DFT results

crystal  space group  system  functional  remark  result  experimental value
orthorhombic Ir2O8RuW  Cmm2  neutral Ir-site vacancy (site 2 of 2), 24-atom cell, from the pure elements  DFT-LDA  -  formation enthalpy 1.4 eV  -
trigonal C4MoSiW2  P3m1  -  DFT (PBEsol)  -  average DOS within approximately ±0.4 eV of the Fermi level 0.498 states/eV per atom  -
D022 niobium trialuminide  I4/mmm  Pd substitutional on Nb, 1 in 9  r2SCAN meta-GGA  -  substitutional energy 1.0 eV  -
CdHg4STe4  Imm2  (010) surface, 11.3 Å film  HSE06 hybrid DFT  -  ionisation energy 5.4 eV  -
hexagonal Hf5Ir3  P63/mcm  Ti substitutional on Hf (8-fold site), 1 in 20  r2SCAN meta-GGA  -  substitutional energy -0.2 eV  -
(101)-oriented tetragonal Ba2Zn surface  I4/mcm  5.5 Å film  r2SCAN meta-GGA  -  mean nearest-neighbor separation 3.104 Å; slab thickness d between the centres of the outermost atoms 3.765 Å; shortest interatomic contact 2.712 Å  -
trigonal AsGd6O8  P3  middle pair  DFT (PBEsol)  -  minimum As–As separation 3.653 Å  -
In5P2AsSb2  Imm2  -  DFT (PBEsol)  -  computed band gap E_g 0.0 eV  -
rhombohedral B2CPu  R-3m  -  DFT (PBEsol)  -  lattice parameter along the a axis 6.528 Å; lattice parameter c 10.61 Å; ρ_calc 10.60 g/cm3; mean nearest-neighbor separation 1.735 Å; average distance from Pu to its 6 nearest neighbors 2.564 Å  a = 6.509, c = 10.818 Å (ThB2C-type rhombohedral, single crystal, 295 K, hexagonal setting, single-crystal X-ray diffraction)
MgPd3O6  Cmmm  Na substituting for Mg, 1 in 4  r²SCAN+D3(BJ)-ATM  doubtful: a missing or small moment may come from starting with too little spin, or none  computed largest spacing between adjacent energy levels near the Fermi level 0.676 eV  -
monoclinic AgLi2S3SeV  Cm  -  r2SCAN meta-GGA  doubtful  effective mass of electrons 2.75 m0  -
MgLaGa2Al  I-4m2  -  BLYP  -  average DOS within approximately ±0.4 eV of the Fermi level 0.457 states/eV per atom  -
monoclinic MoSe6TaW  Cm  neutral Se-site vacancy (site 4 of 6), 27-atom cell, from the pure elements  optPBE-vdW  doubtful: it includes the strain energy of another functional's geometry  formation enthalpy 2.9 eV  -
Mo2Nb2S10W  -  vanadium substitutional on Mo (site 2 of 2) in a sheet, 1 in 4  r2SCAN meta-GGA  -  lattice parameter along the a axis 3.262 Å; lattice parameter b 28.25 Å; vertical height h between the lowest and highest atoms 3.157 Å; average bond length at the dopant site (6 nearest neighbors) 2.378 Å; areal strain based on area per atom -0.310 %  -
hexagonal AlCu6Mg  P-6m2  neutral C interstitial, 24-atom cell, from the pure elements  HSE06 hybrid DFT  doubtful: it includes the strain energy of another functional's geometry  formation enthalpy 2.8 eV  -
tetragonal CaFe2Si2  I4/mmm  neutral Fe-site vacancy, 25-atom cell, from the pure elements  r²SCAN+rVV10  doubtful: it includes the strain energy of another functional's geometry  formation enthalpy 1.8 eV  -
(11-20)-oriented hexagonal AsPd2Te surface  P-6m2  6.0 Å film  HSEsol  -  average DOS within approximately ±0.2 eV of the Fermi level 0.375 states/eV per atom  -
tetragonal CrPd8  I4/mmm  -  MACE-MPA-0 (machine-learned potential)  -  elastic stiffness coefficient c44 85.31 GPa; ω_max(Γ) of the simulation cell 187.4 1/cm; ν_H 0.330; v_L (polycrystal) 4.483 km s⁻¹; transverse sound velocity v_t of the polycrystalline aggregate 2.260 km s⁻¹; θ_D from elastic constants 304.2 K  -
(001)-oriented monoclinic Ni2Si4Ti3 surface  C2/m  6.8 Å film  v2-sregTM  -  computed band gap E_g 0.0 eV  -
(0001)-oriented hexagonal Ca3Mg4 surface  P63/m  8.2 Å film  rMS-RPBEl  -  computed band gap E_g 0.0 eV  -
(110)-oriented FeB-type zirconium monogermanide surface  -  3.4 Å film  r2SCAN meta-GGA  -  specific surface energy 1.6 J/m2  -
monoclinic pentatungsten trisilicide  C2/c  Cd substitutional on W (6-fold site), 1 in 20  r2SCAN meta-GGA  -  average DOS within approximately ±0.4 eV of the Fermi level 0.530 states/eV per atom  -
(101)-oriented tetragonal Mg2Pt surface  I4/mcm  10.5 Å film  HSE06 hybrid DFT  doubtful  average DOS within approximately ±0.2 eV of the Fermi level 0.328 states/eV per atom  -
tetragonal Au6Cu  I4/mmm  -  HSE06 hybrid DFT  doubtful: the cells may differ in a second way, such as a distortion that only some of them made, so their differences needn't come from the stated change  E_form 0.0 eV per atom  -
rhombohedral Ba2LaO6Ta  R-3  Eu substitutional on La, 1 in 4  DD-PBE0  -  total spin magnetic moment of the cell 6 Bohr magnetons; maximum spin magnetic moment on a single atom 5.902 Bohr magnetons  -
orthorhombic Ir3Ni  Pmmm  neutral Ni antisite on the Ir site (next to 10 Ir and 2 Ni), 32-atom cell  r2SCAN meta-GGA  -  average DOS within approximately ±0.4 eV of the Fermi level 1.166 states/eV per atom  -
Mg2Pt5Cu  I4/mmm  neutral Cu-on-Mg antisite, 32-atom cell, from the pure elements  PET-OMAD-S (machine-learned potential)  -  formation enthalpy 1.8 eV  -
monoclinic SSeZr  P2/m  ultrathin sheet, 1 layer  r²SCAN+D3(BJ)  -  harmonic mean of the directional hole effective masses 0.215 m0  -
ZrNb3C3  R3m  -  r²SCAN-L  -  average DOS within approximately ±0.4 eV of the Fermi level 0.553 states/eV per atom  -
(110)-oriented monoclinic Pb6S5Te surface  P2/m  7.3 Å film  r²SCAN+rVV10  -  ionisation energy 5.3 eV  -
tetragonal NPtRhSr2  P4/mmm  -  r2SCAN meta-GGA  -  average DOS within approximately ±0.4 eV of the Fermi level 0.338 states/eV per atom  -
monoclinic GePbSeSn2Te3  Pm  -  PET-MAD-S 1.6 (machine-learned potential)  -  Voigt–Reuss–Hill shear modulus 15.82 GPa; VRH-averaged elastic modulus E 40.34 GPa; ω_max(Γ) of the simulation cell 160.8 1/cm; ΔE_mix vs. R3m Sn2Ge2SeTe3 and R3m Sn2Pb2SeTe3 9.968 meV per atom; ν_H 0.275; v_L (polycrystal) 2.821 km s⁻¹  -